DFT results

crystal & space group & experiment & method & result \\
\hline
CmBr$_3$ & Cmcm, no. 63 & - & DFT-HSE06 & calculated minimum direct band gap 4.12 eV; calculated E$_g$ (with SOC) 3.62 eV \\
Fr$_2$OsF$_6$ & P$\bar{3}$m1, no. 164 & - & DFT-HSE06 & calculated minimum direct band gap 2.33 eV \\
CsNaTiF$_6$ & Pbcm, no. 57 & - & DFT-HSE06 & calculated minimum direct band gap 7.06 eV; calculated E$_g$ (with SOC) 7.05 eV \\
Cu$_2$Mg$_7$O$_9$ & P$\bar{1}$, no. 2 & - & DFT-HSE06 & calculated minimum direct band gap 3.65 eV \\
BiFeO$_3$ (BFO) & Pm, no. 6 & - & DFT-HSE06 & calculated minimum direct band gap 3.50 eV; calculated E$_g$ (with SOC) 2.81 eV \\
C12H16ClN & P21 & - & DFT-HSE06 & calculated minimum direct band gap 5.57 eV; calculated E$_g$ (with SOC) 5.49 eV \\
Zn$_3$O(SO$_4$)$_2$ (zinc oxysulfate) & P2$_1$/m, no. 11 & - & DFT-HSE06 & calculated minimum direct band gap 5.62 eV; calculated E$_g$ (with SOC) 5.62 eV \\
Cd$_5$TeSe$_4$ & P3m1, no. 156 & CdSe0.8Te0.2 (alloy, P63mc): band gap = 1.56 eV (film, optical absorption) & DFT-HSE06 & calculated minimum direct band gap 0.86 eV; calculated E$_g$ (with SOC) 0.57 eV; calculated direct gap E$_g$,dir with spin-orbit coupling included 0.57 eV \\